Calculated properties

According to LDA+U, Sr3HfTiO7 (I4mm) (biaxially strained by +2.4% in the (001) plane, cell otherwise fixed) has a calculated energy gap of 2.01 eV.

At the SCAN level, beta-trisilicon tetranitride shows a calculated energy gap of 4.95 eV. Experimentally, Si3N4 (amorphous) has a band gap of 5.0 eV (approximate value).

At the revTPSS level, alpha-titanium(II) oxide shows a calculated energy gap of 0.00 eV.

According to WC, ordered Sn0.125Si0.875 (Amm2) (biaxially strained by +2% in the (001) plane, cell otherwise fixed) has a calculated energy gap of 0.17 eV.

At the B3LYP level, MgCd2ZnO4 (Cm) shows a calculated energy gap of 2.28 eV.

At the HSE06 hybrid DFT level, Ga3Al4As7 (R3m) (ordered R3m structure with 29% unlike-atom pairs) shows a calculated energy gap of 1.65 eV.

According to HSE06@PBE, Ga2TeSe (P-3m1) (-1% biaxial strain in the (0001) plane) has a calculated energy gap of 1.07 eV. Experiment gives GaTe0.5Se0.5 (alloy, monoclinic, C2/m) a band gap of 1.8 eV (nanostructure, photoluminescence).

According to HSE06@PBE, Bi6Te5Se (P3m1) (-2% biaxial strain in the (0001) plane) (remark: doubtful: the k-points may have missed a band edge, or a crossing of bands) has a calculated energy gap of 0.26 eV.

According to GGA-PBE, W3O5Se4 (Amm2) has a calculated energy gap of 0.00 eV.

At the GW (G0W0 from PBE) level, yttrium oxide chloride (P4/nmm) shows a calculated energy gap of 6.39 eV.

At the HSE06 hybrid DFT level, an ultrathin sheet of TiSnS4 (lattice parameters set to TiSnSe4 values) shows a calculated energy gap of 0.93 eV.

According to HSE06@PBE, NaK3S2 (Fd-3m) has a calculated energy gap of 2.83 eV.

At the HSE06 hybrid DFT level, Pb2ZrTiO6 (Amm2) shows a calculated energy gap of 3.33 eV.

At the rev-vdW-DF2 level, In2PI (P-6m2) shows a calculated energy gap of 0.60 eV.

At the GGA-PBEsol level, BaTiO3 (Amm2) (+2.4% biaxial strain in the (001) plane, other dimensions held) shows a calculated energy gap of 2.20 eV. In experiments on unstrained BaTiO3 (tetragonal, P4mm), the band gap is 3.2 eV (approximate).

According to r2SCAN meta-GGA, WMoO5 (C2/m) (ordered C2/m structure with 86% unlike-atom pairs) has a calculated energy gap of 0.00 eV.

According to DFT-LDA, aluminium trifluoride (Pm-3m) has a calculated energy gap of 7.56 eV. Measurements on AlF3 (R-3c) find a band gap of 11.0 eV (approximate value).

At the r2SCAN meta-GGA level, Li4GeCO6 (C2) (at 12 GPa) shows a calculated energy gap of 5.18 eV.

According to TPSS, TiTaSi2 (P-6m2) (+3.38% shear strain between [11-20] and [0001]) has a calculated energy gap of 0.00 eV.

At the LDA+U level, Sn2ZrTiO6 (P4/mmm) shows a calculated energy gap of 1.54 eV.

At the rSCAN level, AuBS2 (Pmc21) shows a calculated energy gap of 0.00 eV.

According to GGA-PBE, MnFeNi (Cm) (-1.5% uniaxial strain along [010]) has a calculated energy gap of 0.00 eV.

At the GGA-PBE level, TiSi4C5 (R3m) ((11-20)-plane biaxial strain: -1.2%) shows a calculated energy gap of 0.94 eV.

At the r2SCAN meta-GGA level, NbWMo (P3m1) (at 4 GPa) shows a calculated energy gap of 0.00 eV.